Q: What does PBEsol give for Zr substituting for Mg in chalcopyrite MgSiP2 [I-42d] (1 in 10)?
A: The calculated width of the largest electronic gap close to EF is 1.088 eV and the calculated HOMO-LUMO energy gap ΔEHL is 0.000 eV.
Measurements on undoped MgSiP2 (I-42d) find a band gap of 2.2 eV.

Q: What does r²SCAN give for CdZn5S6 [R3]?
A: The calculated width of the largest electronic gap close to EF is 2.480 eV and the calculated HOMO-LUMO energy gap ΔEHL is 2.480 eV.